Simulation summary

r2SCAN+U gives VBi2O5 (C2/c, No. 15) an energy of formation of -1.8 eV/atom.

r2SCAN+rVV10 predicts that LiK2Sb (Cmcm, No. 63) has an energy of formation of -0.6 eV/atom.

PBEsol gives Cr23C6 (Fm-3m) an energy of formation of -0.1 eV/atom. Experimentally, Cr23C6 (Fm-3m) has a formation enthalpy of -328.44 kJ/mol (298 K).

r2SCAN gives AlTa3C (Cmcm, No. 63) an energy of formation of -0.5 eV/atom.

r2SCAN gives ZnNa2Ge (Cmcm, No. 63) an energy of formation of -0.2 eV/atom.

r2SCAN gives Ti4SiC2 (P6_3/mmc, No. 194) an energy of formation of -0.8 eV/atom.

r2SCAN gives Nb4BaO6 (P4/mmm, No. 123) an energy of formation of -2.7 eV/atom.

r2SCAN predicts that NiZr2As2 (P6_3/mmc, No. 194) has an energy of formation of -1.1 eV/atom.

r2SCAN predicts that Ta2C (Pbcn, No. 60) has an energy of formation of -0.6 eV/atom. In the lab, Ta2C (P-3m1) shows a formation enthalpy of -51 kcal/mol, or -0.737 eV/atom (298 K).

r2SCAN gives anti-Ruddlesden-Popper Sr4Sb2O (I4/mmm, No. 139) an energy of formation of -1.8 eV/atom.

r2SCAN predicts that RbYO2 (R-3m) has an energy of formation of -3.0 eV/atom.

r2SCAN predicts that Co5Li2GeB2 (P4/mbm, No. 127) has an energy of formation of -0.1 eV/atom.

HSE06 predicts that antifluorite Mg2Ge (Fm-3m, No. 225) has an energy of formation of -0.3 eV/atom. In experiments on it, the formation enthalpy is -120 kJ/mol (most negative of the published measurements).

optB86b-vdW predicts that Bi3Pt2Sb (P2_1, No. 4) has an energy of formation of -0.3 eV/atom.

r2SCAN gives Sc3Ir2 (P-3m1) an energy of formation of -0.9 eV/atom.

r2SCAN gives Mn3Co2 (R-3m) an energy of formation of -0.1 eV/atom.

r2SCAN predicts that Gd2O2Te (I4/mmm) has an energy of formation of -3.2 eV/atom.

r2SCAN predicts that RaF2 (Fm-3m, No. 225) has an energy of formation of -4.1 eV/atom.

r2SCAN predicts that Ti5S8 (C2/m, No. 12) has an energy of formation of -1.6 eV/atom.

r2SCAN+U+rVV10 predicts that Cu3CaGe4O12 (Im-3, No. 204) has an energy of formation of -1.8 eV/atom.

r2SCAN+U gives CrGaF6 (R-3, No. 148) an energy of formation of -3.0 eV/atom.

r2SCAN+U predicts that MnCa4O5 (I4/m, No. 87) has an energy of formation of -3.0 eV/atom.

r2SCAN gives Y2Ir (Pnma) an energy of formation of -0.7 eV/atom.

r2SCAN+D4 gives Sb8Se3 (R-3m) an energy of formation of -0.1 eV/atom.